DFT results

According to PBEsol+DMFT, niobium subcarbide [No. 164] ((11-20) in-plane biaxial strain of +2%) has a maximum PM-phase persistent d-shell moment of 0.023 Bohr magnetons, a largest instantaneous d-shell moment m_inst of 1.684 Bohr magnetons and a quasiparticle mass enhancement of 1.085.
At the PET-OMAD-S (machine-learned potential) level, AgGaHg2S2Se2 [No. 1] shows an atomic volume of 25 Å^3/atom.
At the PBEsol level, CoNi9Pt2 [No. 164] shows an atomic volume of 11 Å^3/atom.
At the r2SCAN level, Ga5MgPt4 [No. 8] ([001] axis strained uniaxially by +2%) shows a density of states within about 0.2 eV of the Fermi energy of 0.245 states/eV per atom, a strain energy E_s of 2.502 meV atom⁻¹ and a uniaxial tensile stress (negative in compression) of 2.409 GPa.
At the r2SCAN level, B2Ni3 [No. 71] shows a density of states within about 0.2 eV of the Fermi energy of 0.366 states/eV per atom.
According to LDA, LiRhSi2 [P4/nmm] has a density of states within about 0.2 eV of the Fermi energy of 0.273 states/eV per atom.
At the r2SCAN level, Mn2Fe5Pd3 [P2/m] shows a density of states within about 0.2 eV of the Fermi energy of 0.563 states/eV per atom, a spin polarization P close to the Fermi level of -52.63 % and a highest spin magnetic moment among all atomic sites of 3.647 Bohr magnetons.
At the r2SCAN+rVV10 level, KAgRuCl6 [P312] shows a net magnetic moment μ of 0.2 Bohr magnetons per atom.
According to r2SCAN, PdPbF6 [R-3m] has a formation energy per atom of -1.9 eV/atom.
According to MACE-MPA-0+D3(BJ) (machine-learned potential), GeBiTe3 [P-31m] has a formation energy per atom of -0.2 eV/atom.
According to r2SCAN, Co4GePtSi4V2 [No. 107] (P = 10 GPa) has a (V − V_0)/V_0 of -4.032 %.
At the HSE06 level, BiCsInK [No. 160] (P = 2 GPa) shows a (V − V_0)/V_0 of -13.42 %.
At the rigid-ion Morse (force field) level, zinc aluminate spinel ((111) in-plane biaxial strain of +1.2%) shows an atomic volume of 9 Å^3/atom. Measurements on unstrained ZnAl2O4 (Fd-3m) find a volume of 9.44 Å³/atom (diffraction).
According to HSE06+BSE, C6H14Se5 [No. 5] (P = 3 GPa) has an exciton binding energy (lowest direct state) of 0.910 eV, an energy of the first bright exciton of 3.150 eV and a n at 589 nm including e–h interaction of 2.130.
According to HSE06+D3, CF5NS2 [No. 2] has an atomic volume of 16 Å^3/atom. When CF5NS2 (P-1) is measured, the volume is 15.72 Å³/atom (diffraction).
At the PBEsol level, HfMoN2 [No. 187] ((10-10) in-plane biaxial strain of -1.5%) shows an atomic volume of 11 Å^3/atom.
According to PBEsol, Hf2LiO6Sc [No. 146] has a crystal density of 7.219 g/cm3, a nearest-neighbor distance averaged over all atoms of 2.039 Å, a cell parameter a of 5.318 Å, a lattice constant c of 14.22 Å and a mean bond length between the Hf site and its 6 nearest neighbours of 2.081 Å.
According to rev-vdW-DF2, tungsten diselenide [No. 187] has a CBM effective mass of 0.51 m_0.
At the r2SCAN level, SiZn8 [No. 139] shows an atomic volume of 15 Å^3/atom.
According to r2SCAN, AlAs3Ga4P2 [No. 44] ((010) in-plane biaxial strain of -2.4%) has a CBM effective mass of 0.36 m_0.
At the rVV10 level, O4Se [No. 15] (remark: not the ground state; doubtful) shows a nearest-neighbor distance averaged over all atoms of 1.702 Å and a unit-cell edge length b of 5.634 Å.
According to rev-vdW-DF2, I2La2Pb [No. 166] has an optical extinction coefficient at a wavelength of 193 nm of 1.842.
At the r2SCAN level, Mg3STe6Zn4 [No. 160] shows a hole effective mass m_h* harmonically averaged over directions of 0.380 m_0.
At the r2SCAN+rVV10 level, tungsten(VI) oxytetrabromide [No. 79] shows a cell parameter a of 9.048 Å, a lattice constant c of 3.839 Å, a crystal density of 5.489 g/cm3, a nearest-neighbor distance averaged over all atoms of 2.232 Å, a shortest bond length from Br to its first coordination sphere of 2.460 Å and a maximum distance from Br to its first-shell neighbors of 2.460 Å. As measured, it has a = 8.96, c = 3.93 Å.
At the r2SCAN level, CdSe4TiZn [No. 82] shows an atomic volume of 27 Å^3/atom.
At the HSE06 level, Ga2MgSSe3 [No. 1] (+2% uniaxial deformation along [001], cell otherwise fixed) (remark: doubtful: two programs disagree under PBEsol) shows a shortest bond length from Ga to its first coordination sphere of 2.304 Å.
According to PBEsol, CuRh8 [No. 139] has an atomic volume of 13 Å^3/atom.
According to HSE06, zinc telluride [No. 181] ((11-20) in-plane biaxial strain of -2.4%) has an atomic volume of 25 Å^3/atom. In experiments on unstrained ZnTe (F-43m), the volume is 28.08 Å³/atom (diffraction).
At the EAM (force field) level, Cu5Ni3 [Cmmm] (remark: without LO-TO splitting) shows an ω_max(Γ) of 295 cm-1.
At the PBEsol level, Ba2NbO6Tl [No. 148] shows a ΔE relative to I4/m of 0.26 meV atom⁻¹.
According to GFN1-xTB (tight binding), Mo3Nb2Se10 [No. 8] ((001) in-plane biaxial strain of -2.4%) (remark: doubtful: it relaxed to a cell whose proportions differ from the given one's by over 8%) has an atomic volume of 18 Å^3/atom.
At the r2SCAN level, AsLa2Te [No. 67] shows a crystal density of 6.231 g/cm3, a nearest-neighbor distance averaged over all atoms of 3.102 Å, a cell parameter a of 8.926 Å, a unit-cell edge length b of 12.70 Å, a lattice constant c of 9.032 Å and a mean bond length between the As site and its 6 nearest neighbours of 3.107 Å.